1. ordered Sb$_{2}$Se$_{0.5}$Te$_{2.5}$ (space group #166), -0.75% (001) biaxial strain: HSE06 (remark: doubtful: the step to a band edge, which was taken from another method's bands, may not hold here) computed band gap 0.00 eV
2. hcp aluminum, -1% (0001) biaxial strain: EAM (force field) energy relative to the unstrained cell 1.602 meV/atom, mean in-plane stress, positive in tension -1.537 GPa
3. In3P2As (space group Imm2): PBEsol lowest optical phonon at the zone centre (negative if imaginary) 55.29 cm⁻¹
4. Ag$_{2}$Hg intermetallic (space group #194): LDA density of states within about 0.2 eV of the Fermi level 0.312 states/eV per atom
5. CaCu5-type lanthanum pentanickel, -0.5% (0001) biaxial strain: r²SCAN computed band gap 0.00 eV; vs experiment: unstrained LaNi5 (P6/mmm): band gap = 0 eV (a metal, no gap)
6. lithium nickel chloride Li$_{6}$NiCl$_{8}$ (space group #225): PBE volume 18.0 Å³/atom
7. ZrSiO4 (space group I41/amd), +3% biaxial strain in the (100) plane: PET-OMAD-S+D3(BJ) (machine-learned potential) volume 11.2 Å³/atom; vs experiment: unstrained ZrSiO4 (I41/amd): volume = 10.86 Å³/atom (diffraction)
8. Fe$_{2}$CoNi intermetallic (space group #47), -0.5% strain applied along the [010] axis: PBEsol volume 10.9 Å³/atom
9. TiTaSi4 (space group P21/m), P21/m order with 67% unlike pairs: LDA density of states within about 0.4 eV of the Fermi level 0.402 states/eV per atom
10. InGaAlP3 (space group P3m1): GFN1-xTB (tight binding) lowest optical phonon at the zone centre (negative if imaginary) 50.20 cm⁻¹
11. ordered AlAs$_{0.5}$Sb$_{0.5}$ (space group #115), under biaxial strain of +2% in the (001) plane, other dimensions fixed: PBE lowest optical phonon at the zone centre (negative if imaginary) 83.07 cm⁻¹
12. monoclinic nickel diphosphide (space group #15), -0.8% (100) biaxial strain: PBEsol (remark: doubtful: the gap is so narrow that the bands may be inverted) hole mass (harmonic mean over directions) 0.123 m_e